- As$_{4}$C$_{2}$CaSr in Pmmm: revPBE N(E) within ~0.4 eV of E$_{F}$ 0.185 states/eV per atom
- FeNi$_{3}$(1 0 0) in I4/mmm, slab thickness = 5.3 Å: DFT (PBEsol) magnetic moment per atom 1.3 μ_B/atom
- CdHgS$_{3}$SeZn$_{2}$ in Pm: MACE-MPA-0+D3(BJ) (machine-learned potential) arithmetic mean of the Voigt and Reuss shear moduli 19.45 GPa, aggregate Young's modulus Y (VRH) 52.74 GPa, Γ-point frequency of the computational cell's topmost phonon branch 308.0 cm^-1, mixing enthalpy with respect to Pm CdHgZn$_{2}$S$_{4}$ and Pm CdHgZn$_{2}$Se$_{4}$ 18.27 meV per atom
- K$_{2}$Pd$_{3}$Te$_{4}$ in Fddd: DFT (PBE) hole eff. mass (directional harmonic avg.) 0.687 m_0
- ordered Al$_{0.5}$Ga$_{0.5}$Sb in P$\bar{4}$m2: DFT (PBE) bulk modulus 47 GPa
- ordered InP$_{0.5}$Sb$_{0.5}$ in P3m1: PET-OMat-S (machine-learned potential) E$_{f}$ -0.1 eV per atom
- GaInPt in F$\bar{4}$3m, Al$_\text{Ga}$ center, substitution level 1/8: DFT (PBE) energy of substitution -0.4 eV
- fluorite CdF$_{2}$(1 1 0), slab thickness = 9.5 Å: DFT-LDA VBM depth below vacuum 7.7 eV [measured: CdF2 (Fm-3m): ionisation energy 11.7 eV (photoemission threshold, Ar-sputtered and annealed surface, UPS)]
- CaSb$_{2}$Zn$_{2}$ in P$\bar{3}$m1, Al$_\text{Zn}$ center, substitution level 1/12: DFT (r2SCAN) N(E) within ~0.4 eV of E$_{F}$ 0.123 states/eV per atom
- low quartz (O$_{2}$Si), (0001) surface plane, slab thickness = 5.5 Å: DFT (PBE) VBM depth below vacuum 8.3 eV [measured: O2Si (amorphous): ionisation energy 9.4 eV]
- Hf2ZrTiN4 in Cmmm: PET-MAD-S 1.6 (machine-learned potential) E$_{f}$ -1.9 eV per atom
- rutile GeO$_{2}$ in P4$_{2}$/mnm, v$_\text{Ge}^{×}$ center, simulation box of 24 atoms: DFT (PBEsol) (remark: doubtful: the moment doesn't fit the electron count, so bands are partly filled on this k-mesh) cell spin magnetic moment 3.658 Bohr magnetons, maximum spin magnetic moment on a single atom 0.495 Bohr magnetons
- GaInO$_{3}$(0001) in R$\bar{3}$, slab thickness = 14.1 Å: MACE-MPA-0+D3(BJ) (machine-learned potential) specific surface energy 1.6 J/m²
- CoNi$_{3}$ in I4/mmm, Ni$_\text{Co}^{×}$ center, simulation box of 32 atoms: DFT (PBEsol) N(E) within ~0.4 eV of E$_{F}$ 1.337 states/eV per atom, degree of spin polarisation around E$_{F}$ -65.73 %, cell spin magnetic moment 27.37 Bohr magnetons, maximum spin magnetic moment on a single atom 1.732 Bohr magnetons
- RuSi in P-6m2: AM05 N(E) within ~0.4 eV of E$_{F}$ 0.562 states/eV per atom
- S in P3$_{1}$21, Bi$_\text{S}$ center, substitution level 1/27: DFT (PBE) average distance from the dopant site to its 2 nearest neighbors 2.568 Å, relative change in volume per atom 3.338 %
- ordered PbS$_{0.5}$Se$_{0.5}$(11$\bar{2}$0) in R$\bar{3}$m, slab thickness = 6.4 Å: DFT (r2SCAN) (remark: doubtful: it includes the strain energy of another functional's geometry) specific surface energy 0.6 J/m²
- delta-FeSe, As$_\text{Se}$ center, x_As = 6.25%: DFT (PBE) unit-cell edge length a 3.824 Å, c 5.010 Å, average distance from the dopant site to its 6 nearest neighbors 2.522 Å, relative change in volume per atom -0.340 %
- Ga3Al3As4P2 in P1: DFT (PBEsol) bulk modulus 76 GPa
- GeSi$_{3}$Sn$_{2}$ in I$\bar{4}$m2: DFT (PBEsol) elastic constant C$_{33}$ 109.0 GPa, elastic constant C$_{44}$ 52.13 GPa
- AsO$_{6}$PbSb(11$\bar{2}$0) in P312, slab thickness = 10.4 Å: HSE06@PBE VBM depth below vacuum 8.2 eV
- TaW in Cmmm: PET-OMAD-S (machine-learned potential) V/N 17 A^3/atom
- TaWSSe3 in P3m1, Bi substituting for Ta, 1 in 4: PBE+D3(BJ) N(E) within ~0.4 eV of E$_{F}$ 0.240 states/eV per atom
- BiInNi$_{3}$ in P$\bar{6}$m2, Ni$_\text{In}^{×}$ center, supercell size: 30 atoms, reference: pure elements: DFT (PBE) (remark: doubtful) formation enthalpy 2.0 eV
- cassiterite (O$_{2}$Sn), (1 0 0) surface plane, slab thickness = 14.5 Å: DFT (PBEsol) (remark: doubtful: it includes the strain energy of another functional's geometry) specific surface energy 1.3 J/m²
- HfN$_{6}$O$_{3}$Zr$_{5}$ in Cm: DFT (r2SCAN) (remark: doubtful: it includes the strain energy of another functional's geometry) E$_{f}$ -2.4 eV per atom
- CoPdSi2 in P21, (001) surface, 13.8 Å film: PET-OMat-S (machine-learned potential) specific surface energy 1.1 J/m²
- Br$_{3}$CsPb(1 0 0) in I4/mcm, slab thickness = 11.9 Å: DFT-LDA VBM depth below vacuum 5.9 eV [measured: Br3CsPb (Pnma): ionisation energy 5.8 eV (film)]
- HfTaC2 in P4/mmm: DFT (PBEsol) Debye temperature Θ$_{D}$ from the average sound velocity 584.4 K
- In4P2AsSb in R3m, Mg substituting for In (next to 3 P and 1 Sb), 1 in 16: r2SCAN+D3(BJ) (remark: doubtful: the moment doesn't fit the electron count, so bands are partly filled on this k-mesh) cell spin magnetic moment 0.556 Bohr magnetons, maximum spin magnetic moment on a single atom 0.059 Bohr magnetons
- wurtzite ZnSe in P63mc, (10-10) surface, 10.5 Å film: DFT (PBEsol) VBM depth below vacuum 5.7 eV [measured: ZnSe (F-43m): ionisation energy 6.76 eV]
- SnSi4 in Cm, neutral Si vacancy (site 5 of 8), 30-atom cell, Si-rich: DFT-LDA (remark: doubtful: it includes the strain energy of another functional's geometry) formation enthalpy 3.6 eV